When LaGa$_6$ (space group Pm$\bar{3}$m, cubic) is calculated with PBEsol, the formation energy is 0.28 eV per atom.

We ran rev-vdW-DF2 on B$_2$NP (space group P$\bar{6}$m2, hexagonal) and found that its lowest Γ-point phonon frequency excluding acoustic modes (imaginary reported as negative) is -209.4 cm^-1.

We ran SevenNet-0 (machine-learned potential) on Eu$_2$TeSe (space group R$\bar{3}$m, rhombohedral) and found that its elastic stiffness constant C$_{44}$ is 28.26 GPa, its Poisson's ratio (Hill) is 0.258, its longitudinal wave velocity of the polycrystalline aggregate is 3.095 km s⁻¹, its transverse acoustic velocity v$_T$ in polycrystalline form is 1.768 km s⁻¹ and its elastic Debye temperature θ$_D$ is 183.6 K.

When GaN (+2% uniaxial strain along [0001], other dimensions held) is calculated with PBE, the energy relative to the unstrained structure is 5.163 meV per atom and the uniaxial stress σ (positive in tension) is 6.789 GPa.

We ran PBEsol on BaSrTi2O6 (space group P4/mmm) (-0.75% biaxial strain in the (100) plane) and found that its c-axis lattice parameter is 7.810 Å, its crystal density is 5.731 g/cc, its nearest-neighbor distance averaged over all atoms is 2.109 Å, its d$_{min}$(O–first shell) is 1.916 Å, its first-shell O bond distance (max.) is 1.989 Å and its out-of-plane strain ε$_⊥$ for the (100) orientation is 0.510 %.

We ran MACE-MPA-0 (machine-learned potential) on Sc$_4$Al$_3$N$_7$ (space group R3m, rhombohedral) and found that its volume is 10.2 A^3/atom.

When In$_2$AlGaS$_6$ (space group P1, triclinic) is calculated with PBE (remark: doubtful), the m$_h$* (harmonic average over directions) is 0.831 m_e.

We ran PBEsol on MgNi2O3 (space group P-3m1) (-3% biaxial strain in the (0001) plane, other dimensions held) (remark: doubtful: the gap is so narrow that the bands may be inverted) and found that its m$_h$* (harmonic average over directions) is 1.270 m_e.

We ran PBEsol on KNbH$_3$ (space group Pm$\bar{3}$m, cubic) (-1% biaxial strain in the (111) plane) and found that its lowest Γ-point phonon frequency excluding acoustic modes (imaginary reported as negative) is 179.5 cm^-1.

We ran PBEsol on V2WMoTe8 (space group Pmm2) (+1.5% biaxial strain in the (010) plane, other dimensions held) (remark: doubtful) and found that its electronic density of states near the Fermi level (within about 0.4 eV) is 0.536 states/eV per atom.

We ran PBE on Sn3SiO8 (space group C2/m) and found that its computed lowest direct band-gap energy E$_{dir}$ is 1.238 eV.

We ran PBE on CuAsO2 (space group P4mm) (remark: doubtful: it relaxed to a cell whose proportions differ from the given one's by over 8%) and found that its volume is 12.9 A^3/atom.

We ran PBE on GaNbCGe (space group R3m, rhombohedral) and found that its electronic density of states near the Fermi level (within about 0.2 eV) is 0.434 states/eV per atom and its Fermi velocity averaged over the Fermi surface is 6.049 10⁵ m/s.

When GeTiO$_4$ (space group P$\bar{4}$m2, tetragonal) is calculated with GW (G₀W₀@PBE), the computed band gap E$_g$ is 3.10 eV.

When Pb2ZrTiO6 (space group P4/mmm) is calculated with PET-OMat-S (machine-learned potential), the volume is 13.6 A^3/atom.

When a 2D sheet of NbSn$_2$SSe$_5$ is calculated with r2SCAN, the electronic density of states near the Fermi level (within about 0.2 eV) is 0.204 states/eV per atom.

When ScN (space group P6$_3$/mmc, hexagonal) is calculated with PBE, the volume is 13.5 A^3/atom. Experimentally, ScN (Fm-3m) has a volume of 11.46 Å³/atom (diffraction).

When RbSrInP$_2$ (space group P$\bar{4}$m2, tetragonal) (on the lattice of RbCaInP2) is calculated with PBEsol, the nearest-neighbor distance averaged over all atoms is 2.884 Å and the mean Sr-site bond distance (CN = 4) is 2.781 Å.

When BN (space group P$\bar{6}$m2, hexagonal) is calculated with GFN1-xTB (tight binding) (remark: doubtful), the CBM effective mass is 1.53 m_e.

When Al₄FeHgS₈ (space group F4̄3m, No. 216) is calculated with r2SCAN+rVV10, the total magnetic moment per atom is 0.29 Bohr magnetons per atom.

When Ge5Si (space group Imm2) (-2% uniaxial strain along [100]) is calculated with Tersoff (force field), the lowest Γ-point phonon frequency excluding acoustic modes (imaginary reported as negative) is 135.4 cm^-1.

We ran r2SCAN on rutile IrO$_2$ and found that its volume is 10.8 A^3/atom. In experiments on it, the volume is 10.68 Å³/atom (diffraction).

When PbHgS2 (space group P-4m2) is calculated with HSE06, the computed band gap E$_g$ is 1.26 eV.

We ran PBE on Cu$_2$ClBr (space group Amm2, orthorhombic) and found that its volume is 18.4 A^3/atom.

When Ga$_5$Al$_3$Se$_8$ (space group P3m1, trigonal) is calculated with PBE+D3(BJ), the lowest Γ-point phonon frequency excluding acoustic modes (imaginary reported as negative) is 13.43 cm^-1.

We ran PBE on GaAlPSb (space group P3m1, trigonal) and found that its lowest Γ-point phonon frequency excluding acoustic modes (imaginary reported as negative) is 64.49 cm^-1.

We ran PET-MAD-S 1.6 (machine-learned potential) on Tl$_3$Al (space group P$\bar{6}$m2, hexagonal) (at 2 GPa) and found that its volume is 25.7 A^3/atom.

We ran r2SCAN0 on InGa$_3$SeS$_3$ (space group P3m1, trigonal) (-1% uniaxial strain along [0001]) and found that its computed band gap E$_g$ is 2.90 eV.

When InAs (space group P4/nmm, tetragonal) is calculated with optB88-vdW (remark: doubtful), the electronic density of states near the Fermi level (within about 0.2 eV) is 0.218 states/eV per atom and the Fermi velocity averaged over the Fermi surface is 4.514 10⁵ m/s.

When Sc$_2$InGaN$_4$ (space group Pmmm, orthorhombic) is calculated with r2SCAN (remark: doubtful: it includes the strain energy of another functional's geometry), the ΔE relative to the Pmm2 configuration is 6.158 meV per atom.

When Nb$_3$Mn$_3$Al$_2$ (space group R3m, rhombohedral) is calculated with PET-OMat-S (machine-learned potential), the volume is 14.8 A^3/atom.

When a 2D sheet of WMoS$_3$Se is calculated with HSE03, the computed band gap E$_g$ is 1.97 eV.